DFT results

According to MACE-MPA-0 (machine-learned potential), NiCuO₆ [R3̄, rhombohedral] has an average volume per atom of 9.8 Å³ per atom.

At the r2SCAN+rVV10 level, C₆H₄BCl₃N₂Se [C2/m, monoclinic] shows an average volume per atom of 14.0 Å³ per atom. Experiment gives it a volume of 14.43 Å³/atom (296 K, diffraction).